Calculated properties

r²SCAN predicts that NaPF6 (sodium hexafluorophosphate) [P-31c, #163] has a cell volume per atom of 12.5 Å^3/atom. In experiments on NaPF6 (Fm-3m), the volume is 13.79 Å³/atom (diffraction).
r2SCAN+D4 predicts that Si3(NH3)Cl11N [P3, #143] has a magnetic moment of 0.00 μB/atom.